Q: What does r²SCAN give for NaIrO3 in Imma?
A: The calculated density is 8.04 g/cm3, the energy of cohesion is 4.46 eV atom⁻¹ and the DOS at the Fermi level is 0.391 per eV per atom.

As measured, NaBF4 (Cmcm) has a volume of 12.11 Å³/atom (diffraction).
Task: estimate the GGA-PBE result for NaBF4 in F-43m.
Answer: average volume per atom 24 Å³/atom